First-principles data

crystal & space group & theory & volume [Å³ per atom] & expt. \\
\hline
monoclinic Sc$_{4}$GeAs$_{2}$S & P2/m & DFT (r2SCAN) & 20 & - \\
Ce3ZnS6 & Cmc21 & DFT (r2SCAN) & 24 & - \\
tetragonal Co$_{5}$NbSc$_{2}$B$_{2}$ & P4/mbm & DFT (r2SCAN) & 12 & - \\
CuAt2O6 & P21 & r2SCAN+U & 14 & - \\
triclinic Rh$_{2}$Sr$_{13}$ & P$\bar{1}$ & DFT (r2SCAN) & 49 & - \\
TlAgBaF6 & P312 & DFT (r2SCAN) & 19 & - \\
northupite (Na$_{3}$MgC$_{2}$O$_{6}$Cl) & - & DFT (r2SCAN) & 13 & volume 13.39 Å³/atom (diffraction) \\
rhombohedral Sc$_{3}$NpB$_{4}$O$_{12}$ & R3 & r2SCAN+U & 11 & - \\
Zr3Cu4Sn6 & I4/mmm & DFT (r2SCAN) & 20 & - \\
SrMg2Hf2O7 & I4/mmm & DFT (r2SCAN) & 12 & - \\
rhombohedral Sr$_{4}$TeS$_{3}$ & R$\bar{3}$m & r2SCAN+rVV10 & 29 & - \\
monoclinic Ce$_{2}$SCl$_{4}$ & C2/c & r2SCAN+U & 26 & - \\